Calculated properties

compound; symmetry; case; functional; result; measured
CaZn2As2; P-3m1; (0001)-plane biaxial strain: -3%; PBE0; calculated smallest direct gap 2.312 eV; -
TiO2(B); C2/m; +0.75% shear strain between [001] and [010]; HISS; calculated smallest direct gap 5.369 eV; unstrained TiO2 (anatase, I41/amd): smallest direct gap = 3.98 eV (experiment quoted from earlier work)
InGaSSe; P63mc; +0.75% shear, axes [1-100] and [0001]; HISS; calculated smallest direct gap 2.013 eV; -
SrCa2SSe2; Immm; (001)-plane biaxial strain: -2.4%; HSE06; "calculated smallest direct gap 3.484 eV; energy relative to the unstrained cell 10.65 meV/atom; mean in-plane stress, positive in tension -2.762 GPa"; -
epsilon-bismuth oxide; Pccn; (100)-plane biaxial strain: +3%; optB86b-vdW; calculated smallest direct gap 2.445 eV; unstrained Bi2O3 (β, tetragonal, P-421c): band gap = 2.58 eV
Cs2K2BeAs2; R-3m; -; RS-DDH; calculated smallest direct gap 1.933 eV; -
Li4OI2; I4/mmm; -; r²SCAN+D3(BJ)-ATM; calculated smallest direct gap 5.296 eV; -
BaPtSO6; P312; -; r²SCAN+D3(BJ); calculated smallest direct gap 2.586 eV; -
anhydrite (calcium sulfate); Cmcm; +1.6% uniaxial deformation along [100], cell otherwise fixed; LC-ωPBE; calculated smallest direct gap 14.29 eV; -
Pb3CdSnS5; R3m; under uniaxial strain of +0.5% in the [0001] direction; r²SCAN; calculated smallest direct gap 0.630 eV; -
Ga6AlAsSb6; Imm2; +1% uniaxial deformation along [100], cell otherwise fixed; r²SCAN; calculated smallest direct gap 0.574 eV; -
CsKRb2Mg4P4; I4mm; -; vdW-DF2; calculated smallest direct gap 1.238 eV; -
RbNa2H2F; I4/mmm; -; DD-RSH-CAM; calculated smallest direct gap 6.941 eV; -
orthorhombic germanium selenide; -; under uniaxial strain of -1% in the [010] direction; TM; calculated smallest direct gap 0.860 eV; unstrained GeSe (Pnma): smallest direct gap = 1.15 eV (single crystal, room-temperature absorption)
Al2ZrO5; Cmcm; +1% biaxial strain in the (001) plane; rev-vdW-DF2; calculated smallest direct gap 4.870 eV; -
ScGaAl2N4; P-42m; -3% uniaxial strain along [001]; r²SCAN; calculated smallest direct gap 3.885 eV; -
CN; Pnnm; -; HSE06; calculated smallest direct gap 6.086 eV; -
Ti2Pt2GeSn; R3m; -; HSE06; calculated smallest direct gap 1.756 eV; -
gallium monoxide (GaO); Immm; -; SCAN; calculated smallest direct gap 2.265 eV; -
Cs2NaIrF6; Fm-3m; -; DD-r²SCANH; calculated smallest direct gap 7.320 eV; -
Ge5SSe3Te; R3m; +0.5% biaxial strain in the (0001) plane; HSEsol; calculated smallest direct gap 0.640 eV; -
Ba3CaTe4; Cmmm; under biaxial strain of +2% in the (001) plane, other dimensions fixed; LDA; calculated smallest direct gap 1.297 eV; -
Be2SSe; I-42d; at 4 GPa; HISS; calculated smallest direct gap 4.038 eV; -
ZnHgS2; P3m1; lattice fixed to that of ZnHgSe2; PBE0; calculated smallest direct gap 1.578 eV; -